First-principles data

wurtzite-stannite Cu<sub>2</sub>MnGeS<sub>4</sub>
functional: DFT-r2SCAN
lattice constant a: 7.570 Å
lattice constant b: 6.465 Å
lattice constant c: 6.217 Å
lab value: a = 7.616, b = 6.517, c = 6.238 Å (295 K, powder XRD, on the paper's own axes)